Ra3Nb4O13 [C2/c] / DFT-HSE06 / calculated band gap 5.54 eV
KNd2NbO6 [P21/c] / DFT-HSE06 (remark: 4f levels left out) / calculated least direct gap 5.30 eV / calculated band gap with spin-orbit coupling 5.21 eV
Nb2F5 [Im-3m] / r2SCAN+rVV10 / volume 12.9 Å³/atom [expt.: volume = 13.08 Å³/atom (diffraction)]
CsGdSiS4 [P212121] / an estimate of Ce³⁺'s light (r2SCAN+U ΔSCF and a learned potential's force constants) / estimated Stokes shift of Ce³⁺ 0.26 eV / estimated width of each of Ce³⁺'s two emission bands at 300 K 200 meV
AgGaSnSe4 [I-4] / DFT-r2SCAN / formation energy -0.49 eV/atom
KAu2Zn2(103) slab [I4/mmm] / r2SCAN+rVV10 / work function 3.44 eV
β-cadmium diphosphide, point defect Ni(i) / the study of a defect (r2SCAN, against HSE06's band edges) / defect's formation energy in mid-gap, under the growth that favours it 1.48 eV / interstitial's formation energy in mid-gap, from its element 0.74 eV
Mn5O8 [C2/m] / r2SCANh / largest atomic moment 4.08 μB / magnetisation 0.00 T / lead of parallel spins over the best other order -23 meV per magnetic atom [expt.: ordered moment = 2.4 μB (for Mn, 9 K, neutron powder diffraction)]
Mg4Hg3In [Pmmm] / DFT-r2SCAN / volume 21.0 Å³/atom
ZrGeO4 [I41/a], neutral O vacancy, O-rich / DFT-r2SCAN / formation energy 4.40 eV
ScTa2O6 [P321] / DFT-r2SCAN / surface energy of the lowest termination of the easiest face 0.93 J/m²
A-type cerium sesquioxide / DFT-r2SCAN (remark: the magnetic order is undecided) / magnetic moment 0.00 μB/atom
holmium tantalate [P2/c] / DFT-HSE06 / density 9.36 g/cm³ / energy above competing phases -64 meV/atom
zinc-blende beryllium telluride(110) slab, atoms: as cut, against: water / band alignment (HSE06, as a correction to r2SCAN+rVV10) / margin for making hydrogen at pH 7 by HSE06 1.44 eV / margin for making oxygen at pH 7 by HSE06 -0.01 eV / limiting margin for splitting neutral water by HSE06 -0.01 eV
CeFe6Ga6 [Immm] / DFT-r2SCAN / bulk modulus 109 GPa
ZrNi2Si2 [I4/mmm] / DFT-PBEsol / volume 13.4 Å³/atom [expt.: volume = 13.61 Å³/atom (diffraction)]
barium thiocyanate [C2/c] / G0W0@r2SCAN / calculated band gap by G0W0 6.69 eV
CaIrO3-type magnesium metagermanate / DFT-r2SCAN / formation energy -2.21 eV/atom [expt.: MgGeO3 (phase not stated): formation enthalpy = -1208.3 kJ/mol (298 K)]
Mn2CrO5 [P-1] / DFT-HSE06 / calculated band gap 2.01 eV
NaMn2N3 [Cmc21] / DFT-r2SCAN / volume 12.2 Å³/atom
gamma-gallium selenide [R3m] / vdW-DF3-opt2 / density 4.99 g/cm³ / energy above competing phases -67 meV/atom [expt.: GaSe (hexagonal, P63/mmc): density = 5.03 g/cm³]
WRh3(0001) slab [P63/mmc] / DFT-r2SCAN / work function 5.28 eV
SrThN2 [R-3m] / HSE06 with spin-orbit coupling where it matters, at 300 K / density-of-states mass of the electrons in HSE06 1.05 mₑ
AuCd-type MoPt / DFT-r2SCAN / volume 15.1 Å³/atom